Computed values

MS1 predicts that TaWMo3 (I4mm) has an average volume per atom of 16.0 Å³/atom.
PET-OMat-S (machine-learned potential) predicts that BaMg2O3 (Immm) (-0.8% (100) biaxial strain) has an average volume per atom of 13.6 Å³/atom.
HISS+SOC gives Ba3MoO6 (C2/m) (-0.75% biaxial strain in the (001) plane) an average volume per atom of 16.5 Å³/atom.
HSE06 gives TiAu2Ga (P63/mmc) an average volume per atom of 17.3 Å³/atom.
r2SCAN+SOC gives Ca2Li3 (P-3m1) an average volume per atom of 31.3 Å³/atom.
AM05 predicts that NbCuNi6 (Cmmm) has an average volume per atom of 11.3 Å³/atom.
PBEsol predicts that Fe7Al2 (P-3m1) (at p = 6 GPa) has an average volume per atom of 10.9 Å³/atom.
r2SCAN predicts that Rb3YBr6 (R-3) has an average volume per atom of 41.3 Å³/atom.
AM05 predicts that ZrSiC2 (P3m1) has an average volume per atom of 13.1 Å³/atom.
When unstrained CuAlCOCl4 (P-1) is measured, the volume is 24.41 Å³/atom (298 K, diffraction). r2SCAN+D4 gives CuAlCOCl4 (P-1) (-1% uniaxial deformation along [100]) an average volume per atom of 23.0 Å³/atom.
r2SCAN+rVV10 gives Be4TeS3 (Pm) an average volume per atom of 18.0 Å³/atom.
Experiment gives ScSb (Fm-3m) a volume of 25.14 Å³/atom (diffraction). PET-OMAD-S (machine-learned potential) predicts that ScSb (P6_3/mmc) has an average volume per atom of 30.2 Å³/atom.
PET-OMat-S (machine-learned potential) predicts that YPd2Al3 (P6/mmm) (-1.5% biaxial strain in the (10-10) plane) has an average volume per atom of 17.4 Å³/atom.
HSE06 predicts that chalcopyrite AuInTe2 has an average volume per atom of 33.2 Å³/atom.
MACE-MPA-0 (machine-learned potential) gives RhCu8 (I4/mmm) an average volume per atom of 12.3 Å³/atom.
rev-vdW-DF2 gives Fr2KLaI6 (Fm-3m) an average volume per atom of 52.5 Å³/atom.